1. chalcopyrite MgSiAs2 (I-42d, no. 122): B3PW91 calculated band gap 2.28 eV [experiment: optical gap = 1.83 eV (at an unstated temperature)]
2. Hf2PtSe3Te3 (Cm, no. 8), uniaxially strained by -1% along [010]: HSE06+D3(BJ) calculated band gap 0.73 eV